[HSE06] η-manganese(II) nitride (space group I4/mmm, #139), +3% biaxial strain parallel to (001): mean density of states in a window of roughly ±0.4 eV centred on EF = 0.147 states/eV per atom, ω_max(Γ) of the simulation cell = 670.0 cm⁻¹, maximum site-projected spin moment = 3.974 μ_B, strain energy Es = 17.94 meV per atom, average of the two in-plane principal stresses (tension taken as positive) = 7.600 GPa; vs lab value: unstrained Mn3N2 (I4/mmm): ordered moment = 3.4 μB (for Mn, 11 K, neutron powder diffraction)
[PBEsol] SrSnS3 (space group C2/m, #12): enthalpy of formation = -1.06 eV per atom
[PBEsol] Ta3Mo3Sb2 (space group R32, #155): B0 = 223 GPa
[rVV10] ordered In0.25Ga0.75Se0.875S0.125 (space group P3m1, #156), +1% equibiaxial strain in (0001), other strain components zero: lowest zone-centre optic mode frequency (negative when imaginary) = 10.98 cm⁻¹
[HSE06] MgHfPtZn (space group F-43m, #216): calculated VBM–CBM gap = 0.00 eV
[r2SCAN] MgZr3 (space group Pmmn, #59): lattice constant a = 5.181 Å, unit cell dimension b = 6.270 Å, c = 5.595 Å, ρ_calc = 5.445 g/cm³, average nearest-neighbour interatomic distance = 3.123 Å
[r2SCAN] YRuAl2 (space group Cmcm, #63), at the lattice parameters of YCoAl2: calculated VBM–CBM gap = 0.00 eV
[HSE06] ordered KC2N2I0.5Br0.5 (space group C2/m, #12): calculated VBM–CBM gap = 5.86 eV
[PET-OMat-S (machine-learned potential)] BeCu2SiTe4 (space group I-4, #82): V/N = 25.4 Å³ per atom
[r2SCAN+D4] Ba2CaO3 (space group C2/c, #15), shear strain of +3.6% between the [001] and [010] directions (remark: without LO-TO splitting): highest optical phonon frequency at Γ = 574 cm⁻¹
[HSE06] HfNbV4 (space group F-43m, #216): lowest zone-centre optic mode frequency (negative when imaginary) = 93.95 cm⁻¹
[HSE06] LaNiP (space group I4_1md, #109): V/N = 18.9 Å³ per atom
[PET-OMat-S (machine-learned potential)] Cs4Ca2MgZnAs4 (space group I-42m): enthalpy of formation = -0.69 eV per atom
[HSE06] B3AlP2Sb2 (space group P3m1, #156): CBM effective mass = 0.33 m_e
[LDA] titanium ditelluride (TiTe2) (space group P6_3mc, #186) (remark: without LO-TO splitting): highest optical phonon frequency at Γ = 288 cm⁻¹
[HSE06+D3(BJ)] HfZrS4 (space group P-3m1): calculated VBM–CBM gap = 1.69 eV
[HSE06] vacancy-ordered double perovskite cesium hafnium bromide: enthalpy of formation = -1.91 eV per atom; vs lab value: formation enthalpy = -1793 kJ/mol (298 K)
[r2SCAN] ZrVN (space group P3m1, #156): ρλ product along [001] = 19.48 10⁻¹⁶ Ω m²
[optB88-vdW] ordered SnS0.5Se0.5Te (space group P3m1, #156): lowest zone-centre optic mode frequency (negative when imaginary) = 23.62 cm⁻¹
[DSH] tantalum pentoxide (Ta2O5) (space group Cmmm, #65): calculated VBM–CBM gap = 4.65 eV; vs lab value: Ta2O5 (Amm2): band gap = 4.0 eV (powder, diffuse reflectance)
[MS-PBEl] Mg6ZnSi (space group Pm-3): calculated VBM–CBM gap = 0.00 eV
[PBEsol] FrRb3TeSe (space group I212121): average ε∞ = 3.643, orientationally averaged refractive index in the long-wavelength limit = 1.909
[PBEsol] LaAu2Cd2 (space group I4/mmm, #139), at the lattice parameters of LaAu2Ag2: mean density of states in a window of roughly ±0.2 eV centred on EF = 0.444 states/eV per atom, Drude plasma energy ħω_p averaged over directions = 5.872 eV, intraband plasma frequency ωp (E ∥ ab) = 6.203 eV, free-carrier plasma energy in the c direction = 5.146 eV, bulk resistivity × MFP, directional mean = 11.71 10⁻¹⁶ Ω m², ρλ figure of merit for basal-plane transport = 10.79 10⁻¹⁶ Ω m²
[PBEsol] TiSiC2 (space group P3m1, #156), -3% axial strain in the [0001] direction: V/N = 11.3 Å³ per atom